First-principles data

formula; space group; functional; remark; ΔE_f [eV/atom]; measured
Mn5CdTe; P4/mmm, no. 123; DFT-r2SCAN; doubtful: it includes the strain energy of another functional's geometry; 0.2; -
KMgBi; P4/nmm, no. 129; PET-OMAD-S (machine-learned potential); -; -0.5; -
ZrSnS3Se; P3m1, no. 156; PBE+rVV10L; doubtful: it includes the strain energy of another functional's geometry; -1.0; -
ordered Si0.5Ge0.5; I-4m2, no. 119; DFT-r2SCAN; -; 0.4; -
Li2CS3; C2/m, no. 12; DFT-PBE; -; -0.4; -
SnHfN2; Ima2, no. 46; DFT-PBE; doubtful: it includes the strain energy of another functional's geometry; -0.7; -
PbGeH8; Amm2, no. 38; PET-OMAD-S (machine-learned potential); doubtful: it includes the strain energy of another functional's geometry; 0.2; -
Hf3Ti6Os4Co; P63/mmc; DFT-PBE; -; -0.4; -
TiNbGe2; Cmmm, no. 65; MACE-MPA-0 (machine-learned potential); -; -0.3; -
YGaO3; P63/mmc; SevenNet-l3i5 (machine-learned potential); -; -2.7; -
PtSi (platinum silicide); Pm-3m, no. 221; DFT-PBE; -; -0.2; PtSi (Pnma): formation enthalpy = -120 kJ/mol (298.15 K)
ordered AlAs0.25P0.75; P-43m, no. 215; DFT-PBEsol; -; -0.5; -
ordered Si0.5Ge2.5N4; Pm, no. 6; rev-vdW-DF2; doubtful: it includes the strain energy of another functional's geometry; -0.3; -
In4P2AsSb; Pmm2, no. 25; DFT-PBEsol; -; -0.1; -
Hf2CoCuSn2; P3m1, no. 156; DFT-PBE; doubtful: it includes the strain energy of another functional's geometry; -0.4; -
Tl4PbI6; Pbam; MACE-MPA-0 (machine-learned potential); -; -0.8; -
Hf3SnO8; Fmm2, no. 42; rSCAN; doubtful: it includes the strain energy of another functional's geometry; -3.3; -
NbReS3Te; P3m1, no. 156; DFT-r2SCAN; doubtful: it includes the strain energy of another functional's geometry; -0.7; -
Sn4GeSi7; Pm, no. 6; PET-OMAD-S (machine-learned potential); -; 0.1; -
NiBr2 (nickel bromide); R-3m, no. 166; PET-OMat-S (machine-learned potential); doubtful: it includes the strain energy of another functional's geometry; -0.5; formation enthalpy = -212 kJ/mol (298.15 K, solution calorimetry in HCl)
SnGe4Pb; C2, no. 5; optB88-vdW; -; 0.2; -
ordered Mg0.5Cd0.5O; P3m1, no. 156; MACE-MPA-0 (machine-learned potential); -; -1.9; -
CoRu2Si6; P-3m1; DFT-PBEsol; -; -0.4; -
beta-potassium bismuth sulfide; -; DFT-PBE; -; -0.8; -